DFT results

We ran r2SCAN meta-GGA on tetragonal CuMg4Ni in I422, tetragonal and found that its cell volume per atom is 17 Å³/atom. When tetragonal Ag2Te4ZnZr in I-4, tetragonal is calculated with DFT (PBEsol), the cell volume per atom is 31 Å³/atom. We ran MS0 on HgMg3Te2Se2 in Cmm2 and found that its cell volume per atom is 30 Å³/atom. When trigonal Hf2S3Se3Sn in P3m1, trigonal (+1.5% (0001) biaxial strain) is calculated with r2SCAN+D3(BJ), the cell volume per atom is 24 Å³/atom. When rhombohedral Ag3S3TaTe in R3m, rhombohedral is calculated with rev-vdW-DF2, the cell volume per atom is 28 Å³/atom. When Ta3Au in P4/mmm is calculated with OFR2, the cell volume per atom is 18 Å³/atom. Experimentally, Ta3Au (Pm-3n) has a volume of 17.78 Å³/atom (diffraction). When rhombohedral ordered Sn0.5Ge0.5S0.25Se0.75 in R3m, rhombohedral (under uniaxial strain of -0.75% in the [11-20] direction) is calculated with r2SCAN meta-GGA, the cell volume per atom is 25 Å³/atom. We ran MACE-MPA-0 (machine-learned potential) on monoclinic CGe3Pb2 in Cm, monoclinic (at 2 GPa) and found that its cell volume per atom is 23 Å³/atom. When orthorhombic Se4Sn3Sr in Cmmm, orthorhombic is calculated with r2SCAN meta-GGA, the cell volume per atom is 28 Å³/atom. We ran DFT (PBEsol) on InAl2P2Bi in Cm and found that its cell volume per atom is 25 Å³/atom. We ran PBE0+SOC on Cd2ScBiO6 in R3 and found that its cell volume per atom is 13 Å³/atom. When hexagonal LiSbSr in P63/mmc, hexagonal is calculated with DFT-LDA, the cell volume per atom is 26 Å³/atom. In experiments on LiSbSr (Pnma), the volume is 27.29 Å³/atom (diffraction). We ran MACE-MPA-0+D3(BJ) (machine-learned potential) on orthorhombic AsBi3Ga3In in Amm2, orthorhombic and found that its cell volume per atom is 31 Å³/atom. When TiCu2 in Cmcm is calculated with HSEsol, the cell volume per atom is 13 Å³/atom. We ran HISS+SOC on η-AuSn4 in Ccce and found that its cell volume per atom is 25 Å³/atom. Experiment gives AuSn4 (Aea2) a volume of 24.84 Å³/atom (diffraction). We ran r2SCAN+D3(BJ) on orthorhombic F3PS in Pmn21, orthorhombic (at 0.5 GPa) (remark: doubtful: two programs disagree under rVV10) and found that its cell volume per atom is 17 Å³/atom. We ran PET-MAD-S 1.6 (machine-learned potential) on tetragonal LaSc4 in I4/m, tetragonal and found that its cell volume per atom is 27 Å³/atom. We ran HSE12 on triclinic AuLu3O6 in P-1, triclinic and found that its cell volume per atom is 13 Å³/atom. When tetragonal As2CuGa3Te2 in P-4m2, tetragonal (+0.5% (110) biaxial strain) is calculated with DFT-LDA, the cell volume per atom is 24 Å³/atom. When MgZnO2 in P-6m2 is calculated with rigid-ion Morse (force field), the cell volume per atom is 11 Å³/atom. We ran mBEEF on cubic ordered Hf0.5Ti0.5Ru in Fm-3m, cubic (+1.2% (001) biaxial strain) and found that its cell volume per atom is 16 Å³/atom. We ran HSE06+D3(BJ) on monoclinic O2Se in C2/c, monoclinic (remark: doubtful: it relaxed to a cell whose proportions differ from the given one's by over 8%) and found that its cell volume per atom is 15 Å³/atom. Experiment gives O2Se (P42/mbc) a volume of 14.58 Å³/atom (139 K, diffraction). We ran MACE-MPA-0 (machine-learned potential) on hexagonal PVZr in P-62m, hexagonal and found that its cell volume per atom is 15 Å³/atom. Experimentally, PVZr (Pnma) has a volume of 15.39 Å³/atom (diffraction). We ran DFT (PBEsol) on monoclinic AsCu2PPt2S4 in Cm, monoclinic and found that its cell volume per atom is 17 Å³/atom.